cubic CeTh6HfO16 [F-43m] was studied in DFT-HSE06, where its calculated Eg equals 3.6 eV.

monoclinic SrLaTiN3 [C2/c] was studied in DFT-HSE06, where its calculated Eg equals 2.9 eV.

Within DFT-r2SCAN, rhombohedral Li7Ta7WO24 [R3] is found to have a calculated Eg of 3.8 eV.

YNiGa3Ge [I4mm] was studied in DFT-r2SCAN, where its calculated Eg equals 0.0 eV.

tetragonal KCu4Se3 [P4/mmm] was studied in DFT-r2SCAN, where its calculated Eg equals 0.0 eV. As measured, KCu4Se3 (P4/mmm) has a band gap of 0 eV (metallic, no gap).

Within DFT-r2SCAN, monoclinic GaSbO4 [P2/c] is found to have a calculated Eg of 2.2 eV.

Within DFT-HSE06, triclinic PbLu5Y6O18 [P1] is found to have a calculated Eg of 2.2 eV.

Within DFT-r2SCAN, AgMg15O16 [I4/mmm] is found to have a calculated Eg of 0.5 eV.